Simulation summary

Compound & Symmetry & Case & Method & Remark & Result & experiment \\
\hline
CsCl-type HgLu & - & - & RPBE & - & calculated band gap 0.00 eV & - \\
Tl3Lu & #221 & - & PET-OMAD-S (machine-learned potential) & - & volume 25.3 Å³/atom & volume = 24.94 Å³/atom (diffraction) \\
SiGe & #187 & uniaxial [11-20] strain of -1.6% & PET-OMat-S (machine-learned potential) & - & volume 21.8 Å³/atom & - \\
MoTe2 & - & two-dimensional crystal, uniaxially strained by +4.8% along a shortest lattice vector, transverse dimensions unchanged & MACE-MPA-0 (machine-learned potential) & - & energy relative to the unstrained cell 23.09 meV/atom; uniaxial stress, positive in tension 3.970 N/m & - \\
BiAs3Se3Te3 & - & two-dimensional crystal, lattice parameters set to BiSb3Se3Te3 values & rSCAN & doubtful & electron affinity 5.05 eV & - \\
CuRh & #156 & - & MACE-MPA-0 (machine-learned potential) & - & volume 13.3 Å³/atom & - \\
NiCoSi2 & #4 & - & GGA-PBEsol & - & mean distance from the Co site to its 13 nearest neighbours 2.531 Å & - \\
MgAg2SiSe4 & I-4 & on the lattice of MgAg2SiS4 & MS2 & - & mean electron effective mass 0.18 m_e & - \\